the HfNF (110) surface (space group F-43m) (9.1 Å film) was studied in HSE06@PBE, where its ionization potential equals 5.77 eV.

The (11-20) surface of NaYS2 (space group R-3m) (7.9 Å film) was studied in DFT-PBEsol, where its ionization potential equals 5.03 eV.

Within PBE0@PBE, a sheet of HfZrS4 (space group C2/m) (3 layers) is found to have an ionization potential of 7.23 eV.

Within DFT-r2SCAN, the (010) surface of GeSi5 (space group Imm2) (17.4 Å film, hydrogen-capped) is found to have an ionization potential of 4.67 eV.

Within revTPSS, an atomically thin sheet of ordered GaSe0.75S0.25 (space group Cm) (2 layers) (remark: doubtful) is found to have an ionization potential of 5.56 eV.

the BaTeO3 (001) surface (space group P21/m) (6.8 Å film) was studied in DFT (LDA), where its ionization potential equals 5.37 eV.

Within DFT-PBE, the (010) surface of LaTaO4 (space group Cmc21) (14.7 Å film) is found to have an ionization potential of 6.08 eV.

Within WC, the Cd2PCl (11-20) surface (space group R3m) (8.6 Å film) is found to have an ionization potential of 5.35 eV.

the beta-Si3N4 (0001) surface (4.4 Å film) was studied in DFT-PBE, where its ionization potential equals 5.78 eV.

the beta-TaNO (001) surface (space group P21/c) (5.2 Å film) was studied in TPSS, where its ionization potential equals 6.42 eV.

Within DFT-PBEsol, an atomically thin sheet of HfS2 is found to have an ionization potential of 6.29 eV.

Within DFT-PBEsol, the β-AlGaO3 (100) surface (17.7 Å film) is found to have an ionization potential of 7.11 eV.

Within HSE06@PBE, an atomically thin sheet of SnHf2S3Se3 is found to have an ionization potential of 6.44 eV.

Within PBE+D3, the 4H-SiC (10-10) surface (8.0 Å film, hydrogen-capped) is found to have an ionization potential of 5.07 eV.

Within DFT (LDA), the CsI3 (010) surface (space group Pnma) (17.0 Å film) is found to have an ionization potential of 5.83 eV.

Within DFT-r2SCAN, the wurtzite HgSe (11-20) surface (4.4 Å film) is found to have an ionization potential of 5.67 eV. In the lab, HgSe (F-43m) shows an ionisation energy of 5.8 eV (photoelectric threshold).

A sheet of SnSSe (space group P3m1) (1 layer) was studied in HSEsol (remark: doubtful), where its ionization potential equals 6.87 eV.

Within DFT-r2SCAN, the monoclinic Ag2CO3 (001) surface (14.8 Å film) is found to have an ionization potential of 6.48 eV.

the wurtzite GaN (10-10) surface (11.2 Å film) was studied in DFT-PBE, where its ionization potential equals 5.66 eV. Experimentally, GaN (P63mc) has an ionisation energy of 7.5 eV (p-type; sum of electron affinity and band gap).

The (110) surface of CdSe (space group Fm-3m) (4.0 Å film) was studied in DFT-r2SCAN, where its ionization potential equals 5.42 eV. Experiment gives CdSe (phase not stated) an ionisation energy of 6.62 eV (single crystal, (110) face, 1x1 surface).

Within DFT-PBE, the CsCl-type KCl (110) surface (13.6 Å film) is found to have an ionization potential of 5.57 eV. In experiments on KCl (Fm-3m), the ionisation energy is 8.6 eV (slow-electron absorption).

Within MS2, the zinc-blende GaP (110) surface (9.7 Å film) is found to have an ionization potential of 5.60 eV. Experiment gives it an ionisation energy of 6.01 eV ((110) face).

the InGaO3 (0001) surface (space group R-3) (14.1 Å film) was studied in DFT-PBE, where its ionization potential equals 6.26 eV.

Within HSE06@PBE, an atomically thin sheet of MoSeTe (space group P-3m1) (2 layers) is found to have an ionization potential of 4.37 eV.